Calculated properties

Within DD-RSH-CAM with spin-orbit coupling, LiSrCdInSe4 (I-4) is found to have a calculated electronic band gap of 2.9 eV.
Within hybrid DFT (HSE06), KSnF3 (P212121) is found to have a calculated electronic band gap of 4.3 eV.
a (10-14)-oriented LuScAs2 surface (R-3m) was studied in DFT (r2SCAN), where its work function Φ equals 4.2 eV.
Sc2Zr3C2O4 (P-3m1) was studied in DFT (r2SCAN), where its crystallographic density Dx equals 5.67 g/cm^3, its energy above the convex hull of competing phases equals 73 meV per atom, its atomization energy per atom equals 7.29 eV per atom and its total DOS at the Fermi energy equals 0.12 per eV per atom.
Bi2Mn(TeO6)(SeO4)2 (P-31c) was studied in r2SCAN+rVV10, where its net spin moment equals 0.0 μ_B/atom.
HfTiFe2 (Fm-3m) was studied in DFT (r2SCAN), where its K0 equals 192 GPa.
a (010)-oriented Ni12In6TaTe12 surface (P21/m) was studied in RPBE (remark: relaxed again to a volume 8% larger than its try's), where its carbon adsorption energy calculated with the RPBE functional equals 4.32 eV.
Within hybrid DFT (HSE06), CuTaN2 (Pna21) is found to have a calculated electronic band gap of 2.5 eV. Experimentally, CuTaN2 (R-3m) has an optical gap of 1.5 eV (powder, diffuse reflectance).
Within DFT (r2SCAN), a (11-22)-oriented CaPd2B surface (P6222) is found to have a work function Φ of 3.6 eV.
HgMnTe2 (P-4m2) was studied in r2SCAN+rVV10, where its shear modulus μ equals 12 GPa and its Young's modulus E equals 34 GPa.
Within DFT (r2SCAN), Be27PoS26 (F-43m) is found to have a crystallographic density Dx of 2.67 g/cm^3, an energy above the convex hull of competing phases of 25 meV per atom and an atomization energy per atom of 4.51 eV per atom.
Within DFT-PBEsol, a (001)-oriented LuIr2B2 surface (I4/mmm) is found to have a surface energy per unit area of 2.0 J m⁻².
a (103)-oriented SmCoGe2 surface (Immm) (treated as non-magnetic) was studied in DFT (r2SCAN), where its surface energy per unit area equals 1.2 J m⁻².
Al4SbAs3 (P-43m) was studied in DFT (r2SCAN), where its electronic dielectric permittivity εel (r2SCAN meta-GGA) equals 8.80.
Within r2SCAN+rVV10, a (010)-oriented GeS2 surface (I212121) is found to have a surface energy per unit area of 0.4 J m⁻².
ScHfN2 (I41/amd) was studied in DFT (r2SCAN), where its formation energy equals -2.1 eV per atom.